Formula & Space group & Functional & Result & experiment \\
\hline
Co2ZnSi & P4/mmm & r²SCAN & density 8.06 g cm⁻³; energy above the convex hull of competing phases -6 meV per atom; cohesive energy per atom 4.17 eV atom⁻¹; DOS at E$_F$ 0.29 per eV per atom & - \\
BiTeS$_4$ & P1, triclinic & r2SCAN+rVV10 & average volume per atom 27.9 Å^3/atom & - \\
Cu3PdO4 & Cmmm & r2SCAN+U & average volume per atom 11.2 Å^3/atom & - \\
La2SnO5 & Pnma & r2SCAN+rVV10 & density 6.10 g cm⁻³; energy above the convex hull of competing phases 63 meV per atom; cohesive energy per atom 6.36 eV atom⁻¹ & - \\
CmPS$_3$ & P2$_1$/c, monoclinic & r2SCAN+rVV10 & density 5.95 g cm⁻³; energy above the convex hull of competing phases 47 meV per atom; cohesive energy per atom 4.65 eV atom⁻¹ & - \\
NiN$_2$O$_2$F$_4$ & C2/m, monoclinic & r2SCAN+rVV10 & density 3.16 g cm⁻³; cohesive energy per atom 3.73 eV atom⁻¹ & - \\
La$_2$ZrO$_5$ & Pnma, orthorhombic & r²SCAN & average volume per atom 16.5 Å^3/atom & - \\
fergusonite yttrium orthoniobate & - & HSE & theoretical smallest direct gap 5.38 eV; bandgap calculated with spin–orbit coupling (SOC) 5.24 eV & band gap 4.55 eV (monoclinic fergusonite, powder, UV-vis diffuse reflectance), optical gap 4.4 eV (luminescence excitation spectrum) \\
H$_4$Si$_5$C$_2$O$_8$ & I-4, tetragonal & r2SCAN+rVV10 & magnetic moment 0.00 μB per atom & - \\
RhC$_2$O$_5$ & Pca2$_1$, orthorhombic & HSE06+D3 & magnetic moment 0.00 μB per atom & - \\
TiMoAl6 & Cmmm & r²SCAN & ΔE$_f$ -0.41 eV atom⁻¹ & - \\
CoHfS$_3$ & P2$_1$/m, monoclinic & r2SCAN+rVV10 & density 5.31 g cm⁻³; energy above the convex hull of competing phases 83 meV per atom; cohesive energy per atom 5.38 eV atom⁻¹ & - \\